Comparing methods with experiment: volume

### CsMnHP3O10 (C2)
| source | value | notes |
|---|---|---|
| r²SCAN+U | 14.66 Å³/atom | calculated |
| r²SCAN | 14.62 Å³/atom | calculated |
| lab | 14.49 Å³/atom | diffraction |

### C6H7ClN4O2 (C2/c)
| source | value | notes |
|---|---|---|
| r²SCAN+rVV10 | 9.68 Å³/atom | calculated |
| lab | 10.18 Å³/atom | 120 K, diffraction |

### C10H16CoO10 (P-1)
| source | value | notes |
|---|---|---|
| r²SCAN+U+rVV10 | 8.42 Å³/atom | calculated |
| lab | 8.99 Å³/atom | 293 K, diffraction |

### Li4SnSe4 (Pnma)
| source | value | notes |
|---|---|---|
| r²SCAN+rVV10 | 22.56 Å³/atom | calculated |
| r²SCAN | 23 Å³/atom | calculated |
| lab | 22.50 Å³/atom | 173 K, diffraction |

### C7H10AgN3O3 (P-1)
| source | value | notes |
|---|---|---|
| r²SCAN+rVV10 | 8.87 Å³/atom | calculated |
| lab | 9.47 Å³/atom | 298 K, diffraction |

### EuPtGe (P213)
| source | value | notes |
|---|---|---|
| PBEsol | 22.53 Å³/atom | calculated |
| MACE-MPA-0 (machine-learned potential) | 23.89 Å³/atom | calculated |
| r²SCAN | 23.24 Å³/atom | calculated |
| lab | 23.38 Å³/atom | diffraction |
| lab | 23.43 Å³/atom | diffraction |

### SrDy2CuO5 (Pnma)
| source | value | notes |
|---|---|---|
| r²SCAN+U | 13.23 Å³/atom | calculated |
| r²SCAN | 13.21 Å³/atom | calculated |
| lab | 13.41 Å³/atom | diffraction |

### Li5Tl2 (R-3m)
| source | value | notes |
|---|---|---|
| r²SCAN | 18.53 Å³/atom | calculated |
| PBEsol | 18.08 Å³/atom | calculated |
| PBE | 18.91 Å³/atom | calculated |
| lab | 18.71 Å³/atom | diffraction |